Formula & Space group & System & Functional & Remark & Result & measured \\
\hline
NbRuNiSi2 & I-4m2, #119 & - & PET-OMAD-S (machine-learned potential) & - & compression modulus 204 GPa & - \\
macedonite (lead(II) titanate) & - & - & PBE & doubtful: it relaxed to a cell whose proportions differ from the given one's by over 8% & hole effective mass m_h* harmonically averaged over directions 0.594 mₑ & - \\
Zn2STe & P-4m2, #115 & +3.6% biaxial strain in the (001) plane, other dimensions held & PBEsol & - & mean distance to the closest neighbouring atom 2.490 angstrom; d_min(Te–first shell) 2.639 angstrom; maximum first-shell bond length around tellurium 2.639 angstrom & - \\
GaAl2P2N & I-4m2, #119 & - & PET-OMat-S+D3(BJ) (machine-learned potential) & - & enthalpy of formation -0.6 eV per atom & - \\
VWCN & R3m & - & LAK & - & D(E) averaged from about 0.2 eV below to about 0.2 eV above E_F 0.431 states/eV per atom; mean Fermi velocity ⟨v_F⟩ 4.551 10⁵ m/s & - \\
cubic diamond (carbon) & - & at 4 GPa & non-SCC DFTB (tight binding) & - & average volume per atom 6 Å^3/atom & C (Fd-3m) at ambient pressure: volume = 5.67 Å³/atom (293 K, diffraction) \\
NaPCO & R3m, #160 & - & PBEsol & - & enthalpy of formation -0.5 eV per atom & - \\
RbKMg2F6 & Fm-3m, #225 & - & PBE+D4 & - & average volume per atom 14 Å^3/atom & - \\